DFT results

At the SOGGA11 level, AlBiO4 (Cmmm, #65) shows an average volume per atom of 11.4 Å³ per atom.
According to HSE06, TiAlSe (P4/nmm, #129) has an average volume per atom of 17.2 Å³ per atom.
According to LDA, Rb2NbSeBr3Cl2 (Fmm2, #42) has an average volume per atom of 27.7 Å³ per atom.
At the MACE-MPA-0 (machine-learned potential) level, LaCuOS (Cmme) shows an average volume per atom of 18.3 Å³ per atom. When LaCuOS (P4/nmm) is measured, the volume is 17.00 Å³/atom (diffraction).
At the OFR2 level, LiBa2AgP2 (P-6m2, #187) shows an average volume per atom of 25.0 Å³ per atom.
According to r²SCAN, ScLu2TaO7 (Cmcm, #63) has an average volume per atom of 12.3 Å³ per atom.
At the SevenNet-l3i5 (machine-learned potential) level, GeSnSTe (C2/m, #12) shows an average volume per atom of 26.0 Å³ per atom.
According to PBEsol, La3Bi2Se (Immm, #71) has an average volume per atom of 32.6 Å³ per atom.
At the HISS level, MgZrIrNi (F-43m) shows an average volume per atom of 15.6 Å³ per atom.
At the SevenNet-0 (machine-learned potential) level, Sc2IrSn (P4/mmm, #123) shows an average volume per atom of 20.3 Å³ per atom.
According to SCAN+rVV10, BeLi2Br4 (I-42m, #121) has an average volume per atom of 25.2 Å³ per atom.
At the r²SCAN level, Sc5AlN6 (P2/m, #10) shows an average volume per atom of 10.9 Å³ per atom.
At the MACE-MPA-0 (machine-learned potential) level, K3NaMoWO8 (P3m1, #156) (+1% axial strain in the [11-20] direction) (remark: doubtful: the cells may differ in a second way, such as a distortion that only some of them made, so their differences needn't come from the stated change) shows an average volume per atom of 18.7 Å³ per atom.
According to HSE06, Ti3As4 (Pnma) has an average volume per atom of 18.0 Å³ per atom.
According to r²SCAN, Cs2MgPbSe4 (I-42m, #121) has an average volume per atom of 34.1 Å³ per atom.
At the HSE06 level, HfTiNi6 (P-6m2) shows an average volume per atom of 12.0 Å³ per atom.